Calculated properties

## Bi4Cu3La3 (space group I-43d)
r²SCAN+rVV10 results
D_calc: 9.52 g cm⁻³
energy above the convex hull of competing phases: 5 meV atom⁻¹
E_coh: 4.31 eV atom⁻¹

## H4I5NSn (space group P-42m), start: HSE06
derived from G0W0@HSE06 results
Eg(G0W0) − Eg(HSE06): 0.81 eV

## Er2Mg3Yb2 (space group I4/mmm)
GGA-PBE results
ΔHf: -0.05 eV atom⁻¹

## Fe3NiO6 (space group Pc)
r²SCAN+U results
ΔHf: -1.48 eV atom⁻¹

## F2OSn2 (space group Amm2)
HSE06+D3 results
calculated minimum direct energy gap: 2.71 eV
D_calc: 5.46 g cm⁻³
energy above the convex hull of competing phases: 130 meV atom⁻¹
measured: F2OSn2 (C2/m): density = 5.11 g/cm³ (single crystal, measured density)

## Fe6NiRh (space group I4/mmm)
r²SCAN results
cell volume per atom: 12.2 Å³ per atom

## Ag3AsSe3 (space group R3c)
r²SCAN+rVV10 results
D_calc: 6.57 g cm⁻³
energy above the convex hull of competing phases: 21 meV atom⁻¹
E_coh: 3.07 eV atom⁻¹

## As2Cu3K3 (space group R-3m)
HSE results
calculated minimum direct energy gap: 2.05 eV

## LiBF4 (space group Cc)
r²SCAN, under hydrostatic pressure results
bulk modulus K under hydrostatic loading: 5 GPa

## Ba2CoNiO6 (space group Pmma)
r²SCAN results
cell volume per atom: 13.1 Å³ per atom

## As2Zn3 (space group P4_2/nmc)
HSE results
cell volume per atom: 20.6 Å³ per atom
measured: As2Zn3 (Pn-3m): volume = 19.61 Å³/atom (diffraction)

## Cs2Ra2V3F12 (space group R-3)
r²SCAN+rVV10 results
remark: the magnetic order is undecided
magnetic moment: 0.16 Bohr magnetons per atom

## Ca2Hf3O13Ta2 (space group P1)
HSE results
calculated bandgap: 5.42 eV

## FeO2 (space group P-31m)
r²SCAN+U results
magnetic moment: 0.22 Bohr magnetons per atom

## Bi4Se3Te3 (space group R3m), start: r²SCAN
G0W0@r²SCAN results
lowest direct Eg^QP (G0W0 from r2SCAN): 0.67 eV
lowest direct bandgap relative to the fundamental bandgap (one-shot GW from r2SCAN): 0.00 eV

## AlSbO4 (space group Cmmm)
AFQMC on cohesion (against r²SCAN) results
auxiliary-field quantum Monte Carlo correction to the cohesive energy: 0.01 eV atom⁻¹